First-principles data

K2Ca2PAs (space group P4mm)
functional: DFT (LDA)
calculated widest gap near the Fermi level: 1.447 eV
calculated gap between filled and empty levels: 1.447 eV

Mg₂BaS₃ (space group Immm)
functional: B3LYP
calculated widest gap near the Fermi level: 3.457 eV
calculated gap between filled and empty levels: 3.457 eV

ordered ZrSe₁.₅Te₀.₅ (space group C2/m), neutral Te vacancy (V_Te), 36-atom supercell
functional: TASK
calculated widest gap near the Fermi level: 0.916 eV
calculated gap between filled and empty levels: 0.000 eV

chalcopyrite SnCdP₂, Sc atom occupying a Cd lattice site (Sc_Cd), substituted fraction x = 1/8
functional: DFT (LDA)
calculated widest gap near the Fermi level: 0.495 eV
calculated gap between filled and empty levels: 0.000 eV
expt.: undoped SnCdP2 (chalcopyrite, I-42d): band gap 1.17 eV

MnMg₃N₃ (space group P3)
functional: N12-SX
calculated widest gap near the Fermi level: 2.156 eV
calculated gap between filled and empty levels: 2.156 eV
largest spin moment on one atom: 1.677 μB

GaAgP₂Se₆ (space group P-31c)
functional: r2SCAN+D3(BJ)
calculated widest gap near the Fermi level: 0.809 eV
calculated gap between filled and empty levels: 0.809 eV
expt.: GaAgP2Se6 (α, orthorhombic, Pbca): band gap 2.6 eV

ordered In₀.₂Ga₀.₈N (space group Imm2), As atom occupying a N lattice site (As_N) (next to 2 Ga and 2 In), substituted fraction x = 1/15
functional: DFT-HSE06
calculated widest gap near the Fermi level: 1.206 eV
calculated gap between filled and empty levels: 1.206 eV
expt.: In0.2Ga0.8N (alloy, P63mc): band gap 2.58 eV (film, 51 nm, band-edge photoluminescence peak)

TiCs₂Sb₂ (space group Ibam), neutral Cs interstitial (Csᵢ), 30-atom supercell
functional: DFT-HSE06
calculated widest gap near the Fermi level: 0.861 eV
calculated gap between filled and empty levels: 0.861 eV
net spin moment of the cell: 1 μB
largest spin moment on one atom: 0.645 μB

MnKRb₂F₆ (space group I4/m)
functional: DFT-HSE06
calculated widest gap near the Fermi level: 3.784 eV
calculated gap between filled and empty levels: 3.784 eV
largest spin moment on one atom: 3.473 μB

ordered Cs₀.₅Na₀.₅PbBr₃ (space group R3), neutral Na vacancy (V_Na), 40-atom supercell
functional: DFT-HSE06
calculated widest gap near the Fermi level: 2.891 eV
calculated gap between filled and empty levels: 0.000 eV

ordered Mg₀.₁₂₅Cd₀.₁₂₅Zn₀.₇₅S (space group P-42m)
functional: GW (G₀W₀@r2SCAN)
calculated widest gap near the Fermi level: 3.509 eV
calculated gap between filled and empty levels: 3.509 eV

VP₂O₇ (space group C2/c)
functional: DFT-r2SCAN
calculated widest gap near the Fermi level: 2.223 eV
calculated gap between filled and empty levels: 1.921 eV